{"compound": "BaZnI", "space_group": "P-3m1", "method": "r2SCAN+rVV10, from the optical spectrum", "intraband plasma energy ħω_p [eV]": 3.05}
{"compound": "tetragonal LiYO2", "space_group": "I41/amd", "method": "r2SCAN, of the electrons alone, at long wavelengths", "index of refraction (n)": 1.878, "optical birefringence": 0.013}
{"compound": "ordered MnSe0.75S0.25", "space_group": "Pm-3m", "method": "HSE06 hybrid DFT", "calculated band gap [eV]": 2.66}
{"compound": "ordered Zr0.5Ti0.5SeS2", "space_group": "Pm", "method": "r2SCAN+rVV10", "splitting between the top two valence bands at the VBM [eV]": 0.34, "minimum energy separation to the next conduction band for states near the CBM [eV]": 0.30, "smallest energy separation to the next band among states near the valence band maximum [eV]": 0.34, "mean in-plane effective mass of electrons me* [mₑ]": 0.20}
{"compound": "TeO2", "space_group": "P212121", "system": "nonmagnetic calculation", "method": "r2SCAN+rVV10", "enthalpy of formation [eV per atom]": -1.12, "measured": "TeO2 (P41212): formation enthalpy = -322.7 kJ/mol"}
{"compound": "Rb3Sn2F7", "space_group": "Fmm2", "method": "r2SCAN meta-GGA", "ε_inf": 2.39, "min. optical phonon freq. (Γ point) [cm^-1]": -53, "maximum phonon frequency ω_max at Γ (with NAC) [cm^-1]": 461}
{"compound": "RbICl2", "space_group": "R-3m", "system": "carriers: both", "method": "a calculation of masses (PBEsol's bands fitted to HSE06's, with spin-orbit coupling)", "hole Fermi surface complexity factor (HSE06)": 1.8, "assured p-type complexity factor at the HSE06 level": 1.3, "smallest HSE06-calculated vertical energy distance from the hole band to the next band near the VB edge [eV]": 0.58}
{"compound": "CsCl-type CaPd", "system": "compare: structure", "method": "RPBE", "DFT-RPBE band gap energy Eg [eV]": 0.00}
{"compound": "AgSb5S8", "space_group": "P-1", "method": "r2SCAN meta-GGA", "ε_inf": 10.99}
{"compound": "α-Li3AlF6", "method": "at 0 K, r2SCAN", "maximum rij^S [pm/V]": 0.23, "constant-strain EO figure of merit n³r in the most favorable direction [pm/V]": 0.6, "maximum clamped EO figure of merit n³r/εr (εr in the field direction) [pm/V]": 0.09}
{"compound": "BaGaSiH", "space_group": "P3m1", "system": "temperature: 300", "method": "self-consistent phonons (a learned potential corrected by r2SCAN, on DFT's structure as the potential relaxed it when warm)", "lowest static phonon frequency in the supercell at 300 K (SCPH, r2SCAN-corrected potential) [cm^-1]": 42, "lowest cell-doubling ω_static (SCPH, 300 K, r2SCAN-corrected MLP) [cm^-1]": 67, "static frequency of the lowest-lying zone-centre optic mode at 300 K by SCPH with an interatomic potential corrected to the r2SCAN level [cm^-1]": 109, "static frequency of the lowest zone-center optical phonon, if polar, at 300 K (SCPH, r2SCAN-corrected potential) [cm^-1]": 109, "σ^A (300 K, SCPH, r²SCAN-corrected ML potential)": 0.32, "vibrational free energy F_vib at T = 300 K (SCPH, r²SCAN-corrected ML potential) [meV per atom]": 25.5}
{"compound": "RbGeBrCl2", "space_group": "Pna21", "method": "r2SCAN meta-GGA", "crystal density [g cm⁻³]": 3.18, "decomposition energy ΔEd (compound minus competing phases) [meV per atom]": 29, "cohesive energy (E_coh) [eV per atom]": 3.09}